First-principles data

Within TPSS, CrMoN2 (P-3m1) (+1% biaxial strain in the (10-10) plane) (remark: doubtful) is found to have a near-Fermi-level density of states (DOS, window half-width ≈ 0.2 eV) of 0.686 states/eV per atom and an average band velocity magnitude at E<sub>F</sub> of 4.342 10⁵ m/s. Sr<sub>2</sub>NbTiO<sub>6</sub> (strontium niobium titanium oxide) (P4/mmm) (at 3 GPa) was studied in DFT (PBEsol), where its near-Fermi-level density of states (DOS, window half-width ≈ 0.2 eV) equals 0.203 states/eV per atom. Within DFT (PBE), TiCo intermetallic (Pm-3m) (remark: not the ground state) is found to have a near-Fermi-level density of states (DOS, window half-width ≈ 0.2 eV) of 0.859 states/eV per atom, an average band velocity magnitude at E<sub>F</sub> of 3.491 10⁵ m/s, a near-E<sub>F</sub> spin polarization of 47.88 %, a Hill-averaged shear modulus G<sub>H</sub> of 69.35 GPa, a VRH-averaged elastic modulus E of 182.6 GPa and a c<sub>11</sub> of 259.9 GPa. Experiment gives it a shear modulus of 54 GPa, a Young's modulus of 143 GPa and a C11 of 203 GPa (rectangular parallelepiped resonance). Fe<sub>2</sub>CoPd intermetallic (P4/mmm) (-3.6% uniaxial strain along [001]) was studied in DFT (PBEsol), where its near-Fermi-level density of states (DOS, window half-width ≈ 0.2 eV) equals 0.730 states/eV per atom, its average band velocity magnitude at E<sub>F</sub> equals 3.322 10⁵ m/s, its near-E<sub>F</sub> spin polarization equals -61.19 % and its maximum spin magnetic moment on a single atom equals 2.796 μB. Within DFT-LDA, FeO (Fm-3m) is found to have a near-Fermi-level density of states (DOS, window half-width ≈ 0.2 eV) of 0.739 states/eV per atom, a near-E<sub>F</sub> spin polarization of -62.00 % and a maximum spin magnetic moment on a single atom of 3.370 μB. As measured, it has an ordered moment of 4.03 μB (for Fe, for the composition Fe₀.₉₉O, at 8 K, by neutron diffraction, on a powder). Within RPBE, CdPbPCl (P3m1) is found to have a near-Fermi-level density of states (DOS, window half-width ≈ 0.2 eV) of 0.260 states/eV per atom. Within DFT (PBE), Pd<sub>5</sub>AuSn<sub>2</sub> intermetallic (Amm2) is found to have a near-Fermi-level density of states (DOS, window half-width ≈ 0.2 eV) of 0.375 states/eV per atom. monoclinic ordered PtRuGe0.5Si1.5 (Pm, #6) (ε_biax = -1.5% in the (001) plane) was studied in DFT (PBEsol) (remark: doubtful), where its near-Fermi-level density of states (DOS, window half-width ≈ 0.2 eV) equals 0.108 states/eV per atom. Ba2RuTaO6 (P4/mmm) (+1.2% biaxial strain in the (001) plane) was studied in DFT (PBEsol), where its near-Fermi-level density of states (DOS, window half-width ≈ 0.2 eV) equals 0.301 states/eV per atom, its near-E<sub>F</sub> spin polarization equals -33.18 %, its maximum spin magnetic moment on a single atom equals 0.797 μB, its energy relative to the unstrained structure equals 4.445 meV per atom and its average in-plane stress (σ<sub>xx</sub> + σ<sub>yy</sub>)/2 (tensile > 0) equals 4.615 GPa. Within DFT (PBEsol), ordered In<sub>0.5</sub>GaAl<sub>0.5</sub>Se<sub>3</sub> (R3) (remark: doubtful) is found to have a near-Fermi-level density of states (DOS, window half-width ≈ 0.2 eV) of 0.019 states/eV per atom. Within DFT (PBE), SrSnCSe (R3m) (at 2 GPa) (remark: doubtful) is found to have a near-Fermi-level density of states (DOS, window half-width ≈ 0.2 eV) of 0.328 states/eV per atom. Within DFT (PBEsol), LiAgMgTe<sub>2</sub> (lithium silver magnesium telluride) (C2/m) is found to have a near-Fermi-level density of states (DOS, window half-width ≈ 0.2 eV) of 0.259 states/eV per atom. hexagonal argentous oxide (+3% biaxial strain in the (0001) plane) was studied in DFT (PBEsol), where its near-Fermi-level density of states (DOS, window half-width ≈ 0.2 eV) equals 0.587 states/eV per atom, its average band velocity magnitude at E<sub>F</sub> equals 4.067 10⁵ m/s, its energy relative to the unstrained structure equals 5.330 meV per atom and its average in-plane stress (σ<sub>xx</sub> + σ<sub>yy</sub>)/2 (tensile > 0) equals 2.107 GPa. Within PBEsol+SOC, Ni<sub>2</sub>AgAl intermetallic (Fm-3m) (on the lattice of Ni2GaAl) is found to have a near-Fermi-level density of states (DOS, window half-width ≈ 0.2 eV) of 0.539 states/eV per atom, an average band velocity magnitude at E<sub>F</sub> of 5.397 10⁵ m/s and a maximum spin magnetic moment on a single atom of 0.000 μB. VTiCN (R3m) (-1.5% uniaxial strain along [0001]) was studied in DFT (PBE), where its near-Fermi-level density of states (DOS, window half-width ≈ 0.2 eV) equals 0.407 states/eV per atom and its average band velocity magnitude at E<sub>F</sub> equals 4.535 10⁵ m/s. ordered Zr<sub>0.5</sub>Ti<sub>0.5</sub>Si (P-6m2) was studied in DFT-LDA, where its near-Fermi-level density of states (DOS, window half-width ≈ 0.2 eV) equals 0.211 states/eV per atom. PdNiSi (palladium nickel silicide) (F-43m) was studied in DFT-LDA, where its near-Fermi-level density of states (DOS, window half-width ≈ 0.2 eV) equals 0.561 states/eV per atom and its average band velocity magnitude at E<sub>F</sub> equals 7.147 10⁵ m/s. SnGe<sub>2</sub> (tin germanide) (P3m1) was studied in rSCAN, where its near-Fermi-level density of states (DOS, window half-width ≈ 0.2 eV) equals 0.037 states/eV per atom. Within DFT (PBEsol), ordered Ba<sub>0.5</sub>Sr<sub>0.5</sub>RuO<sub>3</sub> (Amm2) is found to have a near-Fermi-level density of states (DOS, window half-width ≈ 0.2 eV) of 0.598 states/eV per atom. Zr<sub>2</sub>N (zirconium nitride) (P4<sub>2</sub>/mnm) was studied in SCAN, where its near-Fermi-level density of states (DOS, window half-width ≈ 0.2 eV) equals 0.459 states/eV per atom. Within DFT (PBEsol), a sheet of HfNbS4 (+2% biaxial strain in its plane) is found to have a near-Fermi-level density of states (DOS, window half-width ≈ 0.2 eV) of 0.484 states/eV per atom. Within DFT (PBEsol), ZrMoSe<sub>4</sub> (zirconium molybdenum selenide) (P-6m2) (on the lattice of ZrMoS4) is found to have a near-Fermi-level density of states (DOS, window half-width ≈ 0.2 eV) of 0.270 states/eV per atom. Within PW91, TaSnS4 (P-6m2) is found to have a near-Fermi-level density of states (DOS, window half-width ≈ 0.2 eV) of 0.466 states/eV per atom. Au3Zn (Pm-3m) was studied in DFT-LDA, where its near-Fermi-level density of states (DOS, window half-width ≈ 0.2 eV) equals 0.300 states/eV per atom, its average band velocity magnitude at E<sub>F</sub> equals 10.22 10⁵ m/s, its Hill-averaged shear modulus G<sub>H</sub> equals 28.16 GPa, its VRH-averaged elastic modulus E equals 80.25 GPa, its c<sub>11</sub> equals 193.7 GPa and its c<sub>12</sub> equals 170.7 GPa. Within DFT (PBEsol), rock-salt HfN (Fm-3m) is found to have a near-Fermi-level density of states (DOS, window half-width ≈ 0.2 eV) of 0.300 states/eV per atom, an average band velocity magnitude at E<sub>F</sub> of 11.03 10⁵ m/s, a Hill-averaged shear modulus G<sub>H</sub> of 168.2 GPa, a VRH-averaged elastic modulus E of 423.4 GPa, a c<sub>11</sub> of 645.9 GPa and a c<sub>12</sub> of 115.0 GPa. Experiment gives HfN (Fm-3m) a shear modulus of 202 GPa (cubic), a Young's modulus of 411 GPa (rock salt), a C11 of 679 GPa (295 K, neutron scattering) and a C12 of 119 GPa (295 K, neutron scattering). GaSbSeTe<sub>2</sub> (Imm2) (+1.5% uniaxial strain along [001], other dimensions held) was studied in PBE+D3 (remark: doubtful), where its near-Fermi-level density of states (DOS, window half-width ≈ 0.2 eV) equals 0.352 states/eV per atom. Within DFT-LDA, RuFe<sub>6</sub> intermetallic (C2/m) (+3% uniaxial strain along [010], other dimensions held) is found to have a near-Fermi-level density of states (DOS, window half-width ≈ 0.2 eV) of 0.998 states/eV per atom, a near-E<sub>F</sub> spin polarization of 26.60 % and a maximum spin magnetic moment on a single atom of 2.355 μB. Within DFT (PBEsol), Sr2RuSnO6 (I4/m) (-0.5% uniaxial strain along [001]) is found to have a near-Fermi-level density of states (DOS, window half-width ≈ 0.2 eV) of 0.483 states/eV per atom, a near-E<sub>F</sub> spin polarization of -99.62 %, a maximum spin magnetic moment on a single atom of 1.044 μB, an energy relative to the unstrained structure of 0.195 meV per atom and a uniaxial stress σ (positive in tension) of -1.230 GPa. Within DFT-LDA, Ni<sub>3</sub>Au intermetallic (R-3m) is found to have a near-Fermi-level density of states (DOS, window half-width ≈ 0.2 eV) of 1.576 states/eV per atom, an average band velocity magnitude at E<sub>F</sub> of 2.225 10⁵ m/s, a near-E<sub>F</sub> spin polarization of -75.56 % and a maximum spin magnetic moment on a single atom of 0.647 μB. ZrVSi<sub>2</sub> (zirconium vanadium silicide) (Pmn2<sub>1</sub>) was studied in DFT-LDA, where its near-Fermi-level density of states (DOS, window half-width ≈ 0.2 eV) equals 0.662 states/eV per atom. Ir<sub>2</sub>Pd intermetallic (I4/mmm) (-4.5% uniaxial strain along [001], other dimensions held) was studied in RPBE, where its near-Fermi-level density of states (DOS, window half-width ≈ 0.2 eV) equals 1.184 states/eV per atom. A nanosheet of TaSnSe<sub>4</sub> (tantalum tin selenide) was studied in LDA (VWN), where its near-Fermi-level density of states (DOS, window half-width ≈ 0.2 eV) equals 0.452 states/eV per atom.